Calculated properties

We ran PBEsol on Sn4Sb3Te [Cmmm] and found that its electronic density of states near the Fermi level (within about 0.4 eV) is 0.479 states/eV per atom.
We ran HSE06 on the Co2Cu2Al (10-11) surface [R-3m, No. 166] (8.8 Å slab) and found that its electronic density of states near the Fermi level (within about 0.2 eV) is 0.181 states/eV per atom, its spin polarisation in the vicinity of the Fermi level is 18.88 % and its maximum atom-resolved spin moment is 2.002 μ_B.
When SnPb3Se4 [C2/m, No. 12] is calculated with HSE06, the theoretical band-gap energy is 0.34 eV.
When Cd incorporated on the Cu sublattice (CdCu) in La4CuZn [P4/mmm, No. 123] (1/4 substitution) is calculated with PBEsol, the substitutional energy is -0.36 eV.
We ran LDA on GdNbO4 [C2/c, No. 15] and found that its maximum atom-resolved spin moment is 6.908 μ_B.
We ran MACE-MPA-0 (machine-learned potential) on Ta6OsRu [C2/m, No. 12] and found that its bulk modulus is 267 GPa.
We ran LDA on WCrFe [Imma, No. 74] and found that its electronic density of states near the Fermi level (within about 0.4 eV) is 1.206 states/eV per atom.
When neutral Pt on the Ag site (PtAg) in MnPt2Ag [P4/mmm, No. 123] (32-atom supercell) is calculated with PBEsol, the electronic density of states near the Fermi level (within about 0.4 eV) is 0.704 states/eV per atom, the M_tot per cell is 0.000 μ_B and the maximum atom-resolved spin moment is 3.475 μ_B.
We ran r2SCAN on a film, in (001) orientation, of NiCu3 (approximately 13 Å in thickness, {10-10}-oriented in the parent hexagonal frame, iron in place of the outermost copper) and found that its net spin moment is 0.60 μB/atom.
When the InGa2Al2P5 (010) surface [Cm, No. 8] (5.9 Å slab) is calculated with HSE06, the surface energy γ is 0.92 J/m^2.
We ran MACE-MPA-0+D3(BJ) (machine-learned potential) on the La2WN4 (010) surface [Fddd, No. 70] (8.0 Å slab) and found that its surface energy γ is 1.45 J/m^2.
As measured, AgGaO2 (R-3m) has a = 2.989, c = 18.534 Å (3-layer polytype, powder). We ran HSE06 on 3R-AgGaO2 and found that its a-axis lattice constant is 2.997 angstrom, its c lattice constant is 18.56 angstrom, its calculated density is 7.230 g cm⁻³, its mean nearest-neighbor separation is 2.022 angstrom and its average distance between Ga and its 6 nearest neighbours is 1.997 angstrom.
We ran r2SCAN on V2CuNi [C2/m, No. 12] and found that its average volume per atom is 12.0 Å3/atom.
When Sn incorporated on the Fe sublattice (SnFe) (next to 8 Fe) in gupeiite (Fe3Si) (1/24 substitution) is calculated with PBEsol+DMFT, the largest persistent d-electron local moment in the paramagnet is 2.396 μ_B and the max. d-shell μ_inst is 2.646 μ_B.
We ran N12-SX on a neutral vacant P site (VP) in a sheet of AuPS2 (32-atom supercell) (remark: doubtful) and found that its E_vac − E_CBM is 5.04 eV.
We ran r2SCAN on the NbVMo3 (001) surface [Cmcm, No. 63] (6.6 Å slab) and found that its surface energy γ is 2.94 J/m^2.
We ran r2SCAN on a (0001) film of TaRu3 (about 9 Å thick, with Al for the outermost Ru) and found that its electronic density of states near the Fermi level (within about 0.2 eV) is 0.810 states/eV per atom.
When a neutral Pd-on-Se antisite (site 1 of 3) in PdNb2Se6 [C2/m] (45-atom cell, from the pure elements) is calculated with PET-MAD-S 1.6 (machine-learned potential) (remark: doubtful: it includes the strain energy of another functional's geometry), the E_form is 1.93 eV.
When Zr2Ag2InSn3 [Fmmm] is calculated with MS-PBEl (remark: doubtful: it includes the strain energy of another functional's geometry), the enthalpy of formation is -0.33 eV atom⁻¹.
We ran HISS on SrZnO2 [P3121] and found that its me* is 0.40 m0.
We ran r2SCAN on a neutral N vacancy (next to 1 Al, 4 Sc and 1 Y) in Y3Sc4AlN8 [P2] (32-atom cell, from the pure elements) (remark: doubtful) and found that its E_form is 3.64 eV.
We ran r2SCAN on the (100) surface of MoCr4 [I4/m] (12.9 Å film) and found that its theoretical band-gap energy is 0.00 eV.
We ran r2SCAN+SOC on Zn incorporated on the Cd sublattice (ZnCd) in MgCd2HgTe4 [Amm2, No. 38] (1/8 substitution) (remark: doubtful: it includes the strain energy of another functional's geometry) and found that its substitutional energy is 0.07 eV.
When Pd4NiAl5 [P4/mmm, No. 123] is calculated with PBEsol, the C33 is 209.4 GPa, the C44 is 96.50 GPa, the polycrystalline Poisson's ratio ν (Hill average) is 0.342, the speed of sound (longitudinal, polycrystalline) is 5.781 km s⁻¹, the polycrystalline shear wave velocity is 2.831 km s⁻¹ and the θD^el is 396.4 K.